Simulation summary

Sb2S3 [R-3m], biaxially strained by -1% in the (0001) plane by PBE+D3(BJ) => lattice constant a 3.844 Å, density 4.811 g/cm³, mean distance to the nearest neighbour 2.698 Å, shortest distance from S to its first shell of neighbours 2.656 Å, longest distance from S to its first shell of neighbours 2.864 Å [experiment: unstrained Sb2S3 (stibnite, Pnma): density 4.63 g/cm³ (calculated from X-ray cell)]
Sr2IrNiO6 [I4/m], at a pressure of 4 GPa by DFT (PBE) => lattice constant a 5.499 Å, lattice constant c 7.979 Å, density 7.188 g/cm³, mean distance to the nearest neighbour 2.077 Å, shortest distance from Ni to its first shell of neighbours 2.002 Å, longest distance from Ni to its first shell of neighbours 2.031 Å
KCu2NbSe4 [Ama2], at 4 GPa by DFT (PBE) => lattice constant a 7.404 Å, lattice constant b 18.15 Å, lattice constant c 5.577 Å, density 5.096 g/cm³, mean distance to the nearest neighbour 2.512 Å, shortest distance from Cu to its first shell of neighbours 2.406 Å [experiment: KCu2NbSe4 (Ama2): a = 7.645, b = 18.791, c = 5.663 Å (single crystal, 106 K, single-crystal X-ray diffraction, on the paper's own axes)]
orthorhombic BaBr2 [Pnma], at 2 GPa by DFT (PBEsol) => lattice constant a 7.953 Å, lattice constant b 4.802 Å, lattice constant c 9.691 Å, density 5.333 g/cm³, mean distance to the nearest neighbour 3.185 Å, shortest distance from Ba to its first shell of neighbours 3.122 Å [experiment: BaBr2 (C23, Pnma) at ambient pressure: density 4.781 g/cm³; BaBr2 (Pnma): a = 8.276, b = 4.956, c = 9.919 Å (quoted from Brackett et al., on the paper's own axes)]
SnWSe4 [P3m1], at a pressure of 4 GPa by rev-vdW-DF2 => lattice constant a 3.566 Å, lattice constant c 11.78 Å, density 7.913 g/cm³, mean distance to the nearest neighbour 2.618 Å, mean distance from the W site to its 6 nearest neighbours 2.580 Å
Ti2Pt3Se10 [P-3m1] by PBE+D3(BJ) => lattice constant a 3.675 Å, lattice constant c 26.38 Å, density 7.917 g/cm³, mean distance to the nearest neighbour 2.535 Å
hexagonal close-packed Pt by DFT (PBEsol) => lattice constant a 2.726 Å, lattice constant c 4.691 Å, density 21.46 g/cm³, mean distance to the nearest neighbour 2.726 Å [experiment: Pt (native platinum, Fm-3m): density 21.45 g/cm³]
rock-salt YSb by DFT (PBEsol) => lattice constant a 6.118 Å, density 6.110 g/cm³, mean distance to the nearest neighbour 3.059 Å [experiment: a = 6.165 Å (NaCl type), density 5.97 g/cm³ (298 K)]